compound, space group, case, theory, remark, result, experimental value
TiMn2NiO6, #146, -, r2SCAN, doubtful, direction-averaged hole mass mh (harmonic mean) 2.313 m0, -
RhLi2Cs2O4, #71, "under biaxial strain of +3% in the (001) plane, other dimensions fixed", HSE06, -, net magnetization 0.11 μ_B/atom, -
Ga3AlNBi3, Pmm2, -, PBEsol, without LO-TO splitting, highest optical phonon frequency at Γ 764 cm⁻¹, -
VW3Si8, #65, -, MACE-MPA-0 (machine-learned potential), -, formation enthalpy -0.38 eV atom⁻¹, -
UNa2F6, #71, -, r2SCAN, -, mean atomic volume 13.8 Å3/atom, UNa2F6 (P3): volume 13.01 Å³/atom (diffraction)
Mg2NiCu, Fm-3m, -, r2SCAN-L, -, computed VBM–CBM gap 0.00 eV, -
Ni7Co5, #12, -, MEAM (force field), -, mean atomic volume 11.0 Å3/atom, -
CdMnS2, Cm, -, LDA, -, electron band mass 0.21 m0, -
Ta6Sn2As, P-62m, -, PBEsol, -, DOS within ~0.2 eV of EF 0.819 states/eV per atom; G_Hill 67.29 GPa; Hill Young's modulus EH 180.0 GPa; elastic constant C11 278.6 GPa; elastic constant C12 160.2 GPa; elastic constant C13 129.6 GPa, -
ZnSe, #160, -, optB88-vdW, -, direction-averaged hole mass mh (harmonic mean) 0.247 m0; G_Hill 25.71 GPa; Hill Young's modulus EH 68.26 GPa; elastic constant C11 99.24 GPa; elastic constant C12 52.81 GPa, "ZnSe (F-43m): shear modulus 29.1 GPa, Young's modulus 69 GPa; ZnSe (zincblende, F-43m): hole mass 0.6 m_e (300 K)"
Ti2Mo3HfN6, #156, -, PBEsol, -, mean atomic volume 10.0 Å3/atom, -
TaSrBr7, #11, -, PBEsol, doubtful, electron band mass 2.73 m0, -
MgB4, #62, +1.2% (001) biaxial strain, r2SCAN, -, mean atomic volume 9.0 Å3/atom, unstrained MgB4 (Pnma): volume 9.04 Å³/atom (diffraction)
LaCoNb2O7Br, P4/mmm, -, r2SCAN+SOC, -, net magnetization 0.25 μ_B/atom, -
PbAl2Co2, #164, -, r2SCAN-L, -, DOS within ~0.2 eV of EF 0.728 states/eV per atom, -
AgC6F5, #63, -, LDA, -, direction-averaged hole mass mh (harmonic mean) 1.043 m0, -
Al4NP2As, #25, -, PET-MAD-S 1.6 (machine-learned potential), -, softest optical mode frequency at q = 0 (negative if unstable) 109.0 cm⁻¹, -
CuNiCo5, #107, -, EAM (force field), -, softest optical mode frequency at q = 0 (negative if unstable) 85.88 cm⁻¹, -
ThNaKCl6, #8, -, N12-SX, -, computed VBM–CBM gap 6.60 eV, -
ScBiSe3, P21/m, -, r2SCAN, -, softest optical mode frequency at q = 0 (negative if unstable) 35.89 cm⁻¹; ε∞ (isotropic average) 9.787; directionally averaged long-wavelength refractive index 3.128, -
CuAgNiCo, #25, -, PBEsol, -, DOS within ~0.2 eV of EF 1.114 states/eV per atom; avg. Fermi velocity vF 2.492 10⁵ m/s; spin polarisation near the Fermi level -68.70 %; G_Hill 57.49 GPa; Hill Young's modulus EH 155.2 GPa; largest on-site spin moment 1.728 μ_B, -
PtZrSe3Te, #8, -, HSE06+D3(BJ), doubtful: it includes the strain energy of another functional's geometry, formation enthalpy -0.83 eV atom⁻¹, -
NiBaO2, #63, +2.4% (100) biaxial strain, MACE-MPA-0 (machine-learned potential), -, mean atomic volume 17.3 Å3/atom, unstrained NiBaO2 (Cmcm): volume 15.58 Å³/atom (diffraction)
RhPd8, I4/mmm, +0.75% biaxial strain in the (001) plane, PBEsol, -, mean atomic volume 14.5 Å3/atom, -